Computed values

With r2SCAN meta-GGA, we obtain for Ho2Rh3Ge (R-3m) a volume per atom of 17 A^3/atom. With r2SCAN meta-GGA, we obtain for Sc3TiN4 (Pm-3m) a volume per atom of 11 A^3/atom. Calculations on tetragonal CuNb₂Ti (P4/nmm, #129) with r2SCAN meta-GGA yield a volume per atom of 16 A^3/atom. With r2SCAN meta-GGA, we obtain for orthorhombic GeSSe (I2₁2₁2₁, #24) a volume per atom of 26 A^3/atom. With r2SCAN+rVV10, we obtain for AlVO4 (R-3) a volume per atom of 12 A^3/atom. Calculations on orthorhombic CrFe₂N₄W (Cmcm, #63) with r2SCAN meta-GGA yield a volume per atom of 9 A^3/atom. With r2SCAN meta-GGA, we obtain for orthorhombic Ca₅O₁₃Ti₄ (Cmc2₁, #36) a volume per atom of 12 A^3/atom. Calculations on monoclinic O₃SeSr (P2₁/m, #11) with r2SCAN+rVV10 yield a volume per atom of 15 A^3/atom. Experiment gives it a volume of 15.29 Å³/atom (295 K, diffraction). Calculations on YTc2 (Pbcm) with r2SCAN meta-GGA yield a volume per atom of 18 A^3/atom. In the lab, YTc2 (P63/mmc) shows a volume of 18.43 Å³/atom (diffraction). With r2SCAN+U, we obtain for orthorhombic CaFeO₄Sm (Aem2, #39) a volume per atom of 13 A^3/atom. Calculations on Cs2NaS (P63/mmc) with vdW-DF3-opt2 yield a volume per atom of 47 A^3/atom. Calculations on monoclinic GaNaSb₄ (C2, #5) with r2SCAN+rVV10 yield a volume per atom of 30 A^3/atom.